{"formula": "SiC", "sg": "Imm2", "case": "neutral C-on-Si antisite, under +2.25% of biaxial strain in the (110) plane, 32-atom cell", "xc": "PBE0", "calculated widest gap in the density of states around EF [eV]": 2.852, "calculated energy separation between the highest filled and lowest empty states [eV]": 2.852, "expt.": "undoped SiC (3C): band gap 2.3 eV (indirect; same value listed for 0 K and room temperature)"}
{"formula": "trigonal Ta2HfO6", "sg": "P-3m1", "case": "(11-20) facet, 5.4 Å film", "xc": "GGA-PBEsol", "E_vac − E_CBM [eV]": 3.08}
{"formula": "diamond cubic Si", "sg": "Fd-3m", "case": "neutral Cu interstitial, 32-atom cell", "xc": "WC", "calculated energy separation between the highest filled and lowest empty states [eV]": 0.000}
{"formula": "orthorhombic NiPdGe2", "sg": "Pmn21", "case": "(100) facet, 5.3 Å film", "xc": "LDA", "remark": "doubtful: it includes the strain energy of another functional's geometry", "surface energy γ [J/m²]": 1.45}
{"formula": "monoclinic SiGe", "sg": "Cm", "case": "Pb_Ge defect (site 2 of 7), 1 in 21", "xc": "HSE06@PBE", "calculated widest gap in the density of states around EF [eV]": 0.800, "calculated energy separation between the highest filled and lowest empty states [eV]": 0.800, "expt.": "Si0.5Ge0.5 (alloy, amorphous): optical gap 1.45 eV (film, hydrogenated a-Si,Ge:H, about 50 at.% Ge, glow discharge, Tauc plot)"}
{"formula": "L12 TiPt3", "sg": "Pm-3m", "xc": "GGA-PBEsol", "cell length a [Å]": 3.895, "mass per unit volume [g/cm³]": 17.79, "average nearest-neighbor distance ⟨dNN⟩ [Å]": 2.754, "minimum nearest-neighbour distance [Å]": 2.754, "expt.": "a = 3.916 Å (experimental value quoted from earlier literature)"}
{"formula": "trigonal MoTiS3Se", "sg": "P3m1", "case": "S_Mo[0] defect, 24-atom cell, from the pure elements", "xc": "r²SCAN", "remark": "doubtful: it includes the strain energy of another functional's geometry", "ΔEf [eV]": 6.14}
{"formula": "tetragonal SnS2", "sg": "I-42d", "case": "(110) facet, 15.2 Å film", "xc": "HSE06@PBE", "calculated VBM–CBM gap [eV]": 2.49, "expt.": "SnS2 (P-3m1): band gap 2.28 eV (single crystal, p-type, halogen-free vapor transport, 5% excess sulfur)"}
{"formula": "orthorhombic ZnBaF4", "sg": "Cmc21", "case": "(010) facet, 21.8 Å film", "xc": "B3LYP", "VBM depth below vacuum [eV]": 8.97}
{"formula": "MnSb", "case": "(10-10) film, about 10 Å thick, with Bi for the outermost Sb", "xc": "WC", "vacuum work function [eV]": 4.33}
{"formula": "orthorhombic GaLiS2", "sg": "Pna21", "case": "(100) facet, 9.8 Å film", "xc": "PBE+D3(BJ)", "E_vac − E_CBM [eV]": 3.64}
{"formula": "cubic Ag2O", "sg": "Pn-3m", "case": "(111) facet, 5.6 Å film", "xc": "HSE", "E_vac − E_CBM [eV]": 4.49}
{"formula": "CsCl-type TiRu", "case": "(110) facet, 13.1 Å film", "xc": "r2SCAN+rVV10", "remark": "doubtful: it includes the strain energy of another functional's geometry", "surface energy γ [J/m²]": 3.12}
{"formula": "monoclinic GeP", "sg": "C2/m", "case": "two-dimensional structure, 2 layers", "xc": "PBE+D3", "calculated VBM–CBM gap [eV]": 0.72, "expt.": "bulk GeP (C2/m): band gap 0.9 eV"}
{"formula": "NbOI2", "sg": "C2", "case": "sheet, 2 layers", "xc": "PBE+D3(BJ)", "VBM depth below vacuum [eV]": 5.21}
{"formula": "2H-MoTe2", "sg": "P63/mmc", "case": "sheet, 1 layer", "xc": "r2SCAN+rVV10", "conduction-band effective mass [m_e]": 0.52}